DFT results

Formula & Space group & Case & Theory & Result & experiment \\
\hline
Sn$_2$Pb$_2$S$_2$TeSe & Pm & - & rVV10 & ΔH$_f$ -0.49 eV per atom & - \\
AlB2-type scandium diboride & - & -1.5% uniaxial strain along [0001] & rVV10 & mean atomic volume 10.0 A^3/atom & unstrained ScB2 (P6/mmm): volume 10.08 Å³/atom (diffraction) \\